| Compound | Symmetry | Method | Remark | E_form [eV atom⁻¹] | observed |
|---|---|---|---|---|---|
| PtF4 | I41md, No. 109 | DFT-r2SCAN | doubtful: two programs disagree under PBEsol | -1.41 | PtF4 (Fdd2): formation enthalpy = -681.2 kJ/mol (at 298 K, by solution calorimetry) |
| Ba3GeO | I4/mcm, No. 140 | DFT-HSE06 | - | -1.40 | - |
| C40 MoSi2 | - | DFT-r2SCAN | - | -0.43 | MoSi2 (tetragonal, I4/mmm): formation enthalpy = -131.8 kJ/mol (298 K) |
| NiZr4P | P4/mcc, No. 124 | DFT-PBEsol | - | -0.72 | - |
| Ag5Pt2 | C2/m, No. 12 | r2SCAN+rVV10 | doubtful: it includes the strain energy of another functional's geometry | -0.01 | - |
| MoTiS2Se2 | Pm, No. 6 | MS0 | doubtful: it includes the strain energy of another functional's geometry | -0.91 | - |
| AlGa3N2As2 | Cm, No. 8 | DFT (LDA) | doubtful: it includes the strain energy of another functional's geometry | -0.35 | - |
| Mn3Cr2V4 | P-3m1, No. 164 | DFT-PBEsol | - | -0.19 | - |
| AlCuV | P4/nmm, No. 129 | SCAN+rVV10 | doubtful: it includes the strain energy of another functional's geometry | -0.25 | - |
| GaCsBr4 | Pnma, No. 62 | PET-OMAD-S (machine-learned potential) | - | -1.36 | - |
| Zn2CdS3 | P31m, No. 157 | BLYP+D3 | doubtful: it includes the strain energy of another functional's geometry | -0.97 | - |
| SiSSe | P21/c, No. 14 | r2SCAN+D3(BJ) | - | -0.66 | - |
| Cs2SeTe2 | Cmc21, No. 36 | DFT-PBEsol | - | -0.73 | - |
| AuZnRbTe2 | Cmme, No. 67 | DFT-HSE06 | - | -0.67 | - |
| RhCaO3 | Cmcm, No. 63 | MACE-MPA-0 (machine-learned potential) | - | -1.84 | - |
| CuAu3 | I4/mmm, No. 139 | MACE-MPA-0 (machine-learned potential) | - | -0.01 | CuAu3 (phase not stated): formation enthalpy = -16.1 kJ/mol (298 K) |
| YLaSbO4I | I4/mmm, No. 139 | DFT-HSE06 | - | -2.69 | - |
| Cd2Pb4TeSSe4 | C2, No. 5 | DFT-PBEsol | doubtful: it relaxed to a cell whose proportions differ from the given one's by over 8% | -0.47 | - |
| U2N2Te | I4/mmm, No. 139 | DFT-r2SCAN | doubtful: it includes the strain energy of another functional's geometry | -1.70 | - |
| Zn3Hg2Se3Te2 | Cm, No. 8 | PET-OMat-S (machine-learned potential) | - | -0.42 | - |
| HfSrP2 | R3m, No. 160 | PET-MAD-S 1.6 (machine-learned potential) | - | -1.35 | - |
| Ag2HgSnS2Se2 | P1 | DFT-PBEsol | - | -0.21 | - |
| Ni8Pt4CoMn | P-1, No. 2 | DFT-PBEsol | - | -0.05 | - |
| Ru4Sb3AsS4 | P1, No. 1 | DFT-r2SCAN | - | -0.52 | - |
| KBaMo6Te6 | P-6 | PET-OMat-S (machine-learned potential) | - | -0.57 | - |
| Ti4TaAl5 | P4/mmm | DFT-PBEsol | - | -0.38 | - |
| MoTi2HfN4 | P2/m, No. 10 | DFT-r2SCAN | - | -1.54 | - |
| Ga6VTi5 | Immm, No. 71 | r2SCAN+D3(BJ)-ATM | - | -0.51 | - |
| Hg2CdMg2Te5 | C222, No. 21 | DFT-r2SCAN | - | -0.61 | - |
| Sc5CuSe8 | F-43m | DFT (LDA) | doubtful: it includes the strain energy of another functional's geometry | -1.55 | - |
| AuTe2Cl | Cm, No. 8 | DFT-HSE06 | doubtful: it includes the strain energy of another functional's geometry | -0.26 | - |
| Ba3Si2GeO9 | R-3m | DFT (LDA) | - | -3.12 | - |